Ti2Nb2CN3 (space group Pmmm) by r²SCAN -> density of electronic states g(E) within roughly 0.2 eV on either side of the Fermi level 0.386 states/eV per atom
Li<sub>2</sub>CuBr<sub>3</sub> (space group P-3m1, #164) by PET-MAD-S 1.6 (machine-learned potential) -> atomic volume 20.0 A^3/atom
YPdCd (space group F-43m, #216) by GGA-PBE -> atomic volume 24.8 A^3/atom
HfSnSe<sub>4</sub> (space group Cmmm, #65) by GGA-PBEsol -> atomic volume 27.2 A^3/atom
AgCuSn (space group I4/mmm, #139), uniaxial strain ∥ [110]: -1.2% by GGA-PBE -> density of electronic states g(E) within roughly 0.2 eV on either side of the Fermi level 0.316 states/eV per atom, elastic strain energy 0.594 meV/atom, stress along the uniaxial loading direction (positive for tension) -0.795 GPa
SrNiSnH (space group P4/nmm, #129), (100)-plane biaxial strain: +1.2% by DFT-LDA -> atomic volume 18.4 A^3/atom
Fe<sub>3</sub>Co (space group P4/mmm, #123) by r²SCAN -> net magnetic moment μ 2.42 μB/atom; vs measured: Fe3Co (phase not stated): saturation moment per atom = 2.5 μB (approximate peak value of Fe-Co alloys near this composition)
CsCdClI2 (space group Pmmm), +1% biaxial strain in the (010) plane, other dimensions held by HSE06@PBE -> calculated E<sub>g</sub>^dir 2.615 eV
ordered AgCoAl<sub>0.5</sub>Ga<sub>0.5</sub>O<sub>3</sub> (space group Pmm2, #25), (001)-plane biaxial strain: +1.2% by CHGNet 0.3.0 (machine-learned potential) (remark: not the ground state; doubtful: it relaxed to a cell whose proportions differ from the given one's by over 8%) -> elastic strain energy 1.960 meV/atom, average of the two in-plane principal stresses (tension taken as positive) 2.041 GPa
BaYMn<sub>2</sub>O<sub>5</sub> (space group P4/nmm, #129) by PBE+U -> atomic volume 13.6 A^3/atom; vs measured: volume = 13.08 Å³/atom (diffraction)
CdHgZnTe3 (space group Imm2), +3% biaxial strain in the (001) plane by r²SCAN -> unit-cell edge length a 4.655 angstrom, unit-cell edge length b 4.664 angstrom, c 18.59 angstrom, density ρ 6.262 g/cm³, mean distance to the closest neighbouring atom 2.774 angstrom, shortest Te nearest-neighbour distance 2.703 angstrom
ZrAlN (space group P31m, #157) by GGA-PBE -> calculated bandgap 0.00 eV